Computed values

Task: estimate the SevenNet-l3i5 (machine-learned potential) result for Ba2PbSnO6 in P4/mmm.
Answer: formation energy -1.93 eV per atom

Q: What does r2SCAN give for RuCo in R-3m (under +5.4% shear between [11-20] and [1-100]) (remark: not the ground state)?
A: The theoretical band gap is 0.00 eV.

Q: What does PBEsol give for Cs2PNO6 in Pm?
A: The electron effective mass is 1.03 electron masses.

Q: What does PET-OMat-S (machine-learned potential) give for Fe5B2Ge in I4/mcm?
A: The elastic constant C44 is 116.9 GPa, the Poisson's ratio (Hill average) is 0.267, the longitudinal speed of sound in a polycrystal is 6.226 km/s, the transverse speed of sound in a polycrystal is 3.511 km/s and the elastic Debye temperature is 537.5 K.

Task: estimate the PBE result for Mo4S5Se3 in Pm (Pm atomic arrangement with 50% mixed pairs) (remark: doubtful: it includes the strain energy of another functional's geometry).
Answer: formation energy -0.79 eV per atom

Task: estimate the HSE06@PBE result for a sheet of CdSnO2 (on the lattice of PbSnO2).
Answer: theoretical band gap 1.87 eV

Task: estimate the PBEsol result for GaAlO3 in Cm (-0.75% biaxial strain parallel to (100)).
Answer: volume 9.9 Å³ per atom

Experimentally, Fe0.5Pd0.5 (alloy, Fm-3m) has a saturation moment per atom of 1.586 μB.
Task: estimate the WC result for L10 iron palladium in P4/mmm.
Answer: magnetic moment 1.62 μB per atom

Task: estimate the PBEsol result for NiCdSn8 in C222.
Answer: formation energy -0.06 eV per atom

Q: What does PBEsol give for Cr3V2N5 in R-3m (under 15 GPa)?
A: The magnetic moment is 0.54 μB per atom.

Q: What does PBE give for ZrTaSi2 in Pmmm?
A: The elastic Debye temperature is 372.3 K.

Task: estimate the AM05 result for Nb3C2 in P63/mmc (remark: doubtful: it includes the strain energy of another functional's geometry).
Answer: formation energy -0.41 eV per atom

Q: What does LDA give for WMoS3Se in P3m1?
A: The formation energy is -0.94 eV per atom.

Q: What does r2SCAN give for W2Mo5N7 in P-6m2 (+2% biaxial strain parallel to (0001))?
A: The density of states within about 0.4 eV of the Fermi level is 0.577 states/eV per atom and the mean in-plane stress, positive in tension is 13.22 GPa.

Experiment gives GaN (P63mc) at ambient pressure a highest zone-centre phonon of 692 cm⁻¹ (300 K, inelastic x-ray scattering).
Task: estimate the Tersoff (force field) result for wurtzite GaN in P63mc (at 7.5 GPa) (remark: without LO-TO splitting).
Answer: highest zone-center phonon 827 cm⁻¹

Q: What does PBE give for Ag3IBr2 in P-3m1?
A: The lowest optical phonon at the zone centre (negative if imaginary) is 19.65 cm⁻¹.